Simulation summary

With PBE, we obtain for phenacite-type Ge3N4 a calculated smallest direct gap of 1.595 eV. With HSE06@PBE, we obtain for WMoO6 (Amm2, #38) a calculated smallest direct gap of 3.094 eV. With HSE06@PBE, we obtain for Li8HfO6 (R-3) (+2% uniaxial strain along [0001]) a calculated smallest direct gap of 7.109 eV. With HSE06, we obtain for YbMg2Bi2 (P-3m1, #164) ((0001) biaxial strain, ε = -2.4%) (remark: 4f levels left out) a calculated smallest direct gap of 1.078 eV. Measurements on unstrained YbMg2Bi2 (P-3m1) find a band gap of 0.3 eV (powder, thermal gap from Arrhenius fit of intrinsic resistivity).